- B1 magnesium sulfide, -3% axial strain in the [110] direction: DFT (PBEsol) volume 17.1 Å³/atom; vs experiment: unstrained MgS (Fm-3m): volume = 17.61 Å³/atom (diffraction)
- perovskite MgCNi<sub>3</sub>, +2% isotropic strain within the (001) plane: r2SCAN+rVV10 density of states within about 0.2 eV of the Fermi level 0.843 states/eV per atom, Drude plasma energy (mean over directions) 3.351 eV, Drude plasma energy (in the basal plane) 3.372 eV, Drude plasma energy (along c) 3.310 eV, resistivity times mean free path, ρλ (mean over directions) 11.39 10⁻¹⁶ Ω m², resistivity times mean free path, ρλ (in the basal plane) 11.20 10⁻¹⁶ Ω m²; vs experiment: unstrained MgCNi3 (Pm-3m): plasma energy = 2.11 eV (polycrystal, 300 K, Drude-Lorentz fit to infrared conductivity)
- potassium chloride, pressure: 4 GPa: DFT (PBEsol) (remark: doubtful) mean linear thermal expansion coefficient at 300 K 17.40 10⁻⁶/K, mean Grüneisen parameter at 300 K 1.284; vs experiment: KCl (Fm-3m) at ambient pressure: linear thermal expansion coefficient = 37.1 10⁻⁶/K, Grüneisen parameter = 1.39
- cubic sodium sulfide: DFT (PBE) Poisson's ratio (Hill average) 0.235, longitudinal speed of sound in a polycrystal 5.360 km/s, transverse speed of sound in a polycrystal 3.153 km/s, elastic Debye temperature 362.6 K
- tetragonal Sc<sub>2</sub>InN<sub>3</sub> [I4/mmm], +0.75% isotropic strain within the (001) plane: PET-OMat-S (machine-learned potential) volume 12.2 Å³/atom
- hexagonal CdSnS<sub>2</sub> [P-6m2]: DFT (PBEsol) density 4.736 g/cm³, mean distance to the nearest neighbour 2.676 Å, lattice constant a 4.635 Å, lattice constant c 5.564 Å, mean distance from the Sn site to its 4 nearest neighbours 2.702 Å
- 4H-silver [P6<sub>3</sub>/mmc], pressure: 2.5 GPa: DFT (PBEsol) change in volume -1.978 %
- B2 WMo: DFT (PBEsol) electron-phonon coupling constant λ 0.355, electrons' mean free path at 300 K 14.22 nm
- rhombohedral GaAlO<sub>3</sub> [R3m], -0.5% isotropic strain within the (0001) plane: DFT-LDA (remark: doubtful: it relaxed to a cell whose proportions differ from the given one's by over 8%) hole mass (harmonic mean over directions) 0.771 m_e, energy relative to the unstrained cell 0.954 meV/atom, mean in-plane stress, positive in tension -2.684 GPa
- zinc-blende CdS [F-43m], +2.4% biaxial strain in the (001) plane: WC volume 25.0 Å³/atom; vs experiment: unstrained CdS (F-43m): volume = 24.81 Å³/atom (diffraction)
- Ga [Cmce], +3.6% shear strain between [010] and [001]: LDA (VWN) calculated band gap 0.00 eV; vs experiment: unstrained Ga (Cmce): band gap = 0 eV (a metal, no gap)
- hexagonal hafnium diphosphide [P6/mmm]: DFT (PBE) (remark: doubtful: the cell is unstable against strain in DFT) elastic constant C11 105.8 GPa, elastic constant C12 172.2 GPa, elastic constant C13 80.41 GPa, elastic constant C33 203.7 GPa, elastic constant C44 3.82 GPa
- tetragonal Ge<sub>5</sub>Si [I-4m2]: PET-OMAD-S (machine-learned potential) elastic constant C44 52.33 GPa, Poisson's ratio (Hill average) 0.246, Vickers hardness (empirical estimate) 6.334 GPa, longitudinal speed of sound in a polycrystal 5.055 km/s, transverse speed of sound in a polycrystal 2.935 km/s, elastic Debye temperature 344.8 K
- hcp sodium: DFT-LDA lowest optical phonon at the zone centre (negative if imaginary) 55.22 cm⁻¹
- perovskite potassium magnesium hydride, -2.25% axial strain in the [111] direction: hybrid DFT (HSE06) calculated smallest direct gap 5.918 eV
- trigonal CaMg<sub>2</sub>Sb<sub>2</sub> [P-3m1], -0.5% isotropic strain within the (0001) plane: PBE0@PBE calculated band gap 2.06 eV
- rhombohedral BeZnSeTe [R3m], -3% isotropic strain within the (0001) plane: DFT (PBEsol) volume 21.2 Å³/atom
- Ta2NbCN2 [P3m1]: DFT (PBEsol) (remark: doubtful) resistivity times mean free path, ρλ (along c) 81.25 10⁻¹⁶ Ω m²
- rock salt lithium chloride: DFT-LDA (remark: without LO-TO splitting) highest zone-center phonon frequency 230 cm-1; vs experiment: LiCl (Fm-3m): highest zone-centre phonon = 201 cm⁻¹ (film, far-infrared transmission)
- cubic antiperovskite Sr<sub>3</sub>NSb, pressure: 3 GPa: DFT (PBEsol) volume 25.6 Å³/atom
- tetragonal GeSiO<sub>4</sub> [I-4]: DFT (PBEsol) elastic constant C33 63.83 GPa, elastic constant C44 21.30 GPa, Poisson's ratio (Hill average) 0.163, longitudinal speed of sound in a polycrystal 4.404 km/s, transverse speed of sound in a polycrystal 2.795 km/s, elastic Debye temperature 367.9 K
- tetragonal In<sub>2</sub>GaPSb<sub>2</sub> [I-4m2]: PET-OMAD-S (machine-learned potential) (remark: without LO-TO splitting) highest zone-center phonon frequency 284 cm-1
- hexagonal lanthanum bromide [P6<sub>3</sub>/m], with the lattice vectors of LaCl<sub>3</sub>: PET-OMAD-S (machine-learned potential) bulk modulus 41 GPa
- InAlN2 [P3m1], -2.4% biaxial strain in the (10-10) plane: DFT (PBEsol) bulk modulus 183 GPa